First-principles data

| Formula | Symmetry | System | Theory | Remark | Result | observed |
|---|---|---|---|---|---|---|
| ScCu₂InO₄ | P2/m | +1% biaxial strain parallel to (001), zero out-of-plane strain | mBJ | doubtful | m_h* (harmonic average over directions) 4.572 m₀ | - |
| ordered Hf₀.₅Zr₀.₅N | P6̄m2 | uniaxially strained by -0.75% along [11̄00] | PBEsol | - | cell volume per atom 12 Å³ per atom | - |
| triclinic CaGe₂O₅ | - | uniaxially strained by -1.5% along [010] | revPBE+D3(BJ) | - | electron effective mass m* 0.34 m₀ | - |
| CdH₂O₂ | - | nanosheet | r2SCAN | - | ionization potential (IP) 4.7 eV | - |
| Pt₃NiSi₄ | Pm | -1.5% biaxial strain parallel to (001), zero out-of-plane strain | PBE | - | average nearest-neighbour interatomic distance 2.375 Å; shortest center-to-vertex distance in the Ni coordination polyhedron 2.347 Å; longest Ni bond length in the first coordination shell 2.850 Å | - |
| Ti₂PdNiSi₄ | Pm | - | PET-OMat-S (machine-learned potential) | - | Hill shear modulus 54.99 GPa; VRH Young's modulus 143.8 GPa; Poisson's ratio (Voigt–Reuss–Hill average) 0.308; longitudinal wave velocity of the polycrystalline aggregate 6.126 km s⁻¹; transverse elastic wave velocity in the polycrystal 3.228 km s⁻¹; elastic Debye temperature θ_D 438.9 K | - |
| zinc silicon nitride | R3̄m | (0001)-plane biaxial strain: -2% | HSE06@PBE | - | calculated minimum direct energy gap 4.402 eV | - |
| Pd₂Au₃Ag | C2/m | - | vdW-DF2 | - | DOS near E_F (about ±0.2 eV) 0.366 states/eV per atom | - |
| t-hafnium oxide | - | - | PBE | - | cell volume per atom 11 Å³ per atom | HfO2 (P21/c): volume 11.53 Å³/atom (diffraction) |
| Fe₃CoPdNi | P4mm | - | LDA | - | DOS near E_F (about ±0.2 eV) 1.101 states/eV per atom; spin polarization around the Fermi energy -64.92 %; largest single-site spin moment (m_max) 2.695 μB | - |
| Li₂AgAl₃O₆ | C2/m | (001)-plane biaxial strain: -0.8% | PBE | - | cell volume per atom 9 Å³ per atom | - |
| HfVSe₂Te₂ | - | nanosheet | PBE | - | DOS near E_F (about ±0.2 eV) 0.514 states/eV per atom; spin polarization around the Fermi energy 69.88 %; largest single-site spin moment (m_max) 1.398 μB | - |